Simulation summary

ZrTiFe2 [P4/mmm], (110) surface, 10.7 Å film by PBEsol -> surface energy 2.3 J/m2
Ag8Rh [I4/mmm] by vdW-DF2 (remark: doubtful: it includes the strain energy of another functional's geometry) -> formation energy from the elements 0.2 eV per atom
Ir5V(1 0 0) [Cmmm], 5.7 Å film by HSE12+SOC -> density of states within about 0.2 eV of the Fermi energy 0.623 states/eV per atom
CuAgYCa [F-43m], neutral Ca vacancy defect, 32-atom cell, from the pure elements by PET-OMat-S (machine-learned potential) -> formation enthalpy 2.0 eV
AgCu3 [P4/mmm] by r2SCAN -> lattice parameter a 2.745 Å, c 13.73 Å
Sn3InTe4 [P4/mmm], substitutional Ge on the Sn site (site 1 of 2), 1 in 12 by HSE06 -> density of states within about 0.4 eV of the Fermi energy 0.205 states/eV per atom
La5PAs4 [Immm] by HSE06 (remark: doubtful: the gap is so narrow that the bands may be crossed or inverted) -> computed lowest direct band-gap energy E_dir 0.450 eV
Al2Mo3Ti3 [R32] by r2SCAN+SOC -> density of states within about 0.2 eV of the Fermi energy 1.062 states/eV per atom
AgY4La(1 0 1) [P4/mmm], 10.4 Å film by r2SCAN -> density of states within about 0.2 eV of the Fermi energy 1.426 states/eV per atom
Ga4MgSr(11-20) [P-6m2], 6.6 Å film by vdW-DF3-opt2 -> computed energy gap 0.0 eV
SrH12O6Cl2 [P321], substitutional Se on the Cl site, 1 in 4 by vdW-DF-cx -> computed largest energy gap near the Fermi level 3.213 eV, computed occupied-unoccupied gap 0.609 eV
WTe2 (tungsten(IV) telluride), two-dimensional structure by HSE06 -> VBM depth below vacuum 5.0 eV
CuFeZr3(1 0 0) [C2/m], 11.8 Å film by HSE06 -> WF 2.8 eV
CeSeH [P63/mmc], substitutional As on the Se site, 1 in 8 by r2SCAN -> total magnetic moment per cell 7 Bohr magnetons, maximum local spin moment 0.880 Bohr magnetons
Al5Sc4Ba(1 0 1) [P4/mmm], 13.6 Å film by r2SCAN+rVV10 -> WF 3.3 eV
cubic scandium(III) nitride, neutral N vacancy defect, 32-atom cell by LDA -> density of states within about 0.4 eV of the Fermi energy 0.151 states/eV per atom
SrAg4 [I4/mmm] by r2SCAN+SOC -> density of states within about 0.4 eV of the Fermi energy 0.338 states/eV per atom
Cs2NiBrCl5 [I4mm] by PBEsol -> C13 8.39 GPa, C33 16.29 GPa, C44 7.25 GPa, median photon energy of the optical transitions 3.651 eV, ν (Hill average) 0.271
GeO2 (germanium oxide) [Cc] by PBEsol -> atomic volume 16 A^3/atom [experiment: GeO2 (P42/mnm): volume = 9.20 Å³/atom (diffraction)]
Sn4AgPt3Ba2 [P-4m2], substitutional Zn on the Sn site (site 1 of 3), 1 in 16 by r2SCAN -> density of states within about 0.4 eV of the Fermi energy 0.492 states/eV per atom
AgBaAsTe3 [P21/m] by r2SCAN -> lattice parameter a 8.841 Å, b-axis length 4.442 Å, c 10.04 Å, calculated density 6.150 g cm⁻³, mean distance to the closest neighbouring atom 2.927 Å, lattice angle β of the conventional cell 105.8 degrees
L12 PdCu3 [Pm-3m] by MS1 -> density of states within about 0.4 eV of the Fermi energy 0.417 states/eV per atom
L10 IrNb, substitutional Re on the Ir site, 1 in 16 by HSE06 (remark: doubtful: it includes the strain energy of another functional's geometry) -> substitution energy 1.9 eV
IrRuO4(1 1 0) [I41md], 6.7 Å film by r2SCAN+rVV10 -> density of states within about 0.2 eV of the Fermi energy 0.741 states/eV per atom
Co3Si [P63/mmc], substitutional Re on the Si site, 1 in 6 by OFR2 (remark: doubtful: it includes the strain energy of another functional's geometry) -> substitution energy 1.2 eV
MgY4In3 [I4/mmm] by PET-MAD-S 1.6 (machine-learned potential) -> formation energy from the elements -0.5 eV per atom
Nb3S4 [P63/m], substitutional C on the S site (6-fold site), 1 in 16 by SevenNet-0 (machine-learned potential) -> substitution energy 1.8 eV
BaCaCdAsBi [Cmc21] by HSE06 -> computed energy gap 0.8 eV
HfRhPtZn [I-4m2], Au substituting for Pt, 1 in 8 by rMS-RPBEl -> density of states within about 0.4 eV of the Fermi energy 0.309 states/eV per atom
Pt4Se3SO16 [Imm2] by mBEEF (remark: doubtful: it includes the strain energy of another functional's geometry) -> mixing energy relative to PtSeO4 and PtSO4 in the Cmcm structure 1.001 meV/atom
AuV8(1 0 0) [I4/mmm], 13.3 Å film by HSE06 (remark: doubtful: a missing or small moment may come from starting with too little spin, or none) -> density of states within about 0.2 eV of the Fermi energy 0.872 states/eV per atom
Ta3TeSe5 [Cm] by r2SCAN+D3(BJ) -> calculated density 8.604 g cm⁻³, mean distance to the closest neighbouring atom 2.566 Å, lattice parameter a 14.02 Å, b-axis length 3.490 Å, c 8.967 Å, lattice angle β of the conventional cell 110.5 degrees